r2SCAN run on CoC4N2H4Cl2, Si-on-C substitution in a sheet, 1-in-8 replacement (remark: doubtful: the run may have ended in a false, metastable or unconverged electronic or spin state) finished: computed maximum gap around the Fermi energy = 1.012 eV, computed ε(lowest unoccupied) − ε(highest occupied) = 1.012 eV
LAK run on HgCd4S3Se2 [No. 8] finished: computed maximum gap around the Fermi energy = 0.974 eV, computed ε(lowest unoccupied) − ε(highest occupied) = 0.974 eV
RS-DDH run on AgNCO [No. 11], Ge-on-O substitution, 1-in-8 replacement (remark: doubtful) finished: computed maximum gap around the Fermi energy = 2.055 eV
DD-RSH-CAM run on Zn4Mg2S5Se [No. 8], neutral antisite Zn on the Mg sublattice (site 2 of 2), 36-atom simulation cell finished: computed maximum gap around the Fermi energy = 3.994 eV, computed ε(lowest unoccupied) − ε(highest occupied) = 3.994 eV
evGW0@PBEsol run on Sr3NBi [Pm-3m], P substituting for N, 1 in 7 finished: computed maximum gap around the Fermi energy = 0.533 eV, computed ε(lowest unoccupied) − ε(highest occupied) = 0.533 eV; vs lab value: undoped Sr3NBi (Pm-3m): band gap = 0.89 eV (powder, diffuse reflectance)
DD-r2SCANH run on thortveitite-type indium disilicate, Pd-on-In substitution, 1-in-6 replacement (remark: doubtful) finished: computed maximum gap around the Fermi energy = 3.934 eV
BLYP run on PbCaLi2Cl6 [No. 146] finished: computed maximum gap around the Fermi energy = 4.097 eV, computed ε(lowest unoccupied) − ε(highest occupied) = 4.097 eV
DD-RSH-CAM run on AlIn5P2As4 [No. 1] finished: computed maximum gap around the Fermi energy = 0.969 eV, computed ε(lowest unoccupied) − ε(highest occupied) = 0.969 eV
r2SCAN+rVV10 run on manganese carbodiimide [No. 166], Ge-on-N substitution, 1-in-16 replacement finished: computed maximum gap around the Fermi energy = 0.681 eV, computed ε(lowest unoccupied) − ε(highest occupied) = 0.000 eV; vs lab value: undoped MnCN2 (R-3m): band gap = 3.4 eV (powder, 295 K, N K-edge X-ray emission and absorption)
HSE06 run on PtTl2Cl4Br2 [No. 139] finished: computed maximum gap around the Fermi energy = 2.240 eV, computed ε(lowest unoccupied) − ε(highest occupied) = 2.240 eV
HSE06 run on ZnCdS2 [No. 115], neutral native S interstitial, 32-atom simulation cell finished: computed maximum gap around the Fermi energy = 2.269 eV, computed ε(lowest unoccupied) − ε(highest occupied) = 2.269 eV
HSE06 run on Fr3HCl2 [No. 164] finished: computed maximum gap around the Fermi energy = 3.656 eV, computed ε(lowest unoccupied) − ε(highest occupied) = 3.656 eV
HSE06 run on B7P2As3Sb2 [No. 160] finished: computed maximum gap around the Fermi energy = 1.004 eV, computed ε(lowest unoccupied) − ε(highest occupied) = 1.004 eV
r2SCAN+D3(BJ) run on ZnAg2Cl4 [No. 82], Se-on-Cl substitution, 3.12% Se doping finished: computed maximum gap around the Fermi energy = 1.889 eV, computed ε(lowest unoccupied) − ε(highest occupied) = 0.744 eV
TM run on ilmenite-type zinc metastannate, P-on-Zn substitution, 25% P doping finished: computed maximum gap around the Fermi energy = 0.550 eV, computed ε(lowest unoccupied) − ε(highest occupied) = 0.000 eV; vs lab value: undoped ZnSnO3 (R-3): optical gap = 3.7 eV (at an unstated temperature, by optical absorption)
r2SCAN run on Al2SnTe [I-42d], Ge substituting for Sn, 1 in 8 finished: computed maximum gap around the Fermi energy = 1.317 eV, computed ε(lowest unoccupied) − ε(highest occupied) = 1.317 eV
HISS run on ZrGeSiN4 [No. 24] finished: computed maximum gap around the Fermi energy = 4.442 eV, computed ε(lowest unoccupied) − ε(highest occupied) = 4.442 eV
LDA run on Cs2TeCl4I2 [I4/mmm], neutral I-on-Te antisite, 36-atom cell (remark: doubtful) finished: computed maximum gap around the Fermi energy = 0.508 eV
HSE06 run on GaAl6As6Sb [R3m] finished: computed maximum gap around the Fermi energy = 1.005 eV, computed ε(lowest unoccupied) − ε(highest occupied) = 1.005 eV
sX-LDA run on MnRaTeO6 [No. 149] finished: computed maximum gap around the Fermi energy = 2.626 eV, computed ε(lowest unoccupied) − ε(highest occupied) = 2.626 eV, largest local magnetic moment (spin contribution) = 3.674 μ_B
GW (G0W0@PBE) run on ZnCdMgSe3 [No. 8], neutral Se-site vacancy (next to 1 Cd, 1 Mg and 2 Zn), 36-atom simulation cell finished: computed maximum gap around the Fermi energy = 2.466 eV, computed ε(lowest unoccupied) − ε(highest occupied) = 2.466 eV
M11 run on Cs2ZnSi [Cmcm], neutral Cs vacancy, 32-atom cell (remark: doubtful) finished: computed maximum gap around the Fermi energy = 3.775 eV, computed ε(lowest unoccupied) − ε(highest occupied) = 3.775 eV, total spin moment per cell = 1 μ_B
HSE06 run on strontium metasilicate [No. 221], In-on-Sr substitution, 1-in-8 replacement finished: computed maximum gap around the Fermi energy = 2.576 eV, computed ε(lowest unoccupied) − ε(highest occupied) = 1.351 eV, total spin moment per cell = 1 μ_B, largest local magnetic moment (spin contribution) = 0.478 μ_B
HSE06 run on Hg2SeTe [No. 160], neutral antisite Se on the Hg sublattice (next to 4 Te), 32-atom simulation cell finished: computed maximum gap around the Fermi energy = 0.372 eV, computed ε(lowest unoccupied) − ε(highest occupied) = 0.372 eV
evGW0@PBEsol run on wurtzite-stannite HgCu2SiS4, Zr-on-Hg substitution, 1-in-4 replacement finished: computed maximum gap around the Fermi energy = 1.031 eV, computed ε(lowest unoccupied) − ε(highest occupied) = 1.031 eV
PBEsol run on double perovskite BiLuSr2O6 finished: computed maximum gap around the Fermi energy = 2.326 eV, computed ε(lowest unoccupied) − ε(highest occupied) = 1.956 eV
LAK run on ZnAs2 [I4122], neutral Zn vacancy, 24-atom cell finished: computed maximum gap around the Fermi energy = 1.122 eV, computed ε(lowest unoccupied) − ε(highest occupied) = 0.000 eV; vs lab value: undoped ZnAs2 (P21/c): band gap = 0.92 eV
HSE06 run on SrGeP2O8 [C2/c], Sb substituting for P, 1 in 8 finished: computed maximum gap around the Fermi energy = 5.429 eV, computed ε(lowest unoccupied) − ε(highest occupied) = 5.429 eV
TPSS run on B2 barium telluride, neutral Te-site vacancy, 32-atom simulation cell finished: computed maximum gap around the Fermi energy = 1.059 eV, computed ε(lowest unoccupied) − ε(highest occupied) = 0.000 eV
LDA run on VSbO5 [No. 15], neutral antisite Sb on the vanadium sublattice, 28-atom simulation cell finished: computed maximum gap around the Fermi energy = 1.985 eV, computed ε(lowest unoccupied) − ε(highest occupied) = 1.985 eV
r2SCAN+rVV10 run on CaK17Se18 [No. 8] finished: computed maximum gap around the Fermi energy = 0.434 eV, computed ε(lowest unoccupied) − ε(highest occupied) = 0.000 eV
GW (G0W0@r2SCAN) run on VSr3N3 [No. 63], neutral vanadium-site vacancy, 28-atom simulation cell (remark: doubtful) finished: computed maximum gap around the Fermi energy = 0.638 eV, computed ε(lowest unoccupied) − ε(highest occupied) = 0.638 eV